First-principles data

When MgAlIn2 in I-4m2 (+1.5% biaxial strain in the (001) plane) is calculated with r2SCAN meta-GGA (remark: doubtful), the elastic strain energy is 2.612 meV atom⁻¹.
When SbSO₃F in P2₁/m is calculated with DFT (PBEsol), the hole effective mass (harmonic mean over directions) is 1.668 mₑ.
When ZrReS4 in Cm is calculated with r2SCAN meta-GGA, the DOS within ~0.2 eV of EF is 0.248 states/eV per atom.
When InGa₂BSb₃P in Cm is calculated with r2SCAN meta-GGA (remark: without LO-TO splitting), the highest phonon wavenumber at q = 0 (without LO–TO splitting) is 560 cm⁻¹.
When the yttrium palladium germanide YPd₂Ge₂ in I4/mmm (under uniaxial strain of +1% in the [100] direction, other dimensions fixed) is calculated with PET-OMat-S (machine-learned potential), the lowest zone-center optical phonon frequency (negative if imaginary) is 77.33 cm⁻¹.
When NaGeP in P3m1 is calculated with r2SCAN meta-GGA, the computed electronic band gap is 0.9 eV.
Experimentally, BAs (F-43m) has a volume of 13.63 Å³/atom (diffraction). We ran PET-OMat-S (machine-learned potential) on w-BAs and found that its atomic volume is 14 Å³/atom.
We ran HSE06 hybrid DFT on the barium strontium iron carbide BaSrFe₂C₆ in Fm3̄m (remark: doubtful) and found that its lowest zone-center optical phonon frequency (negative if imaginary) is 90.23 cm⁻¹.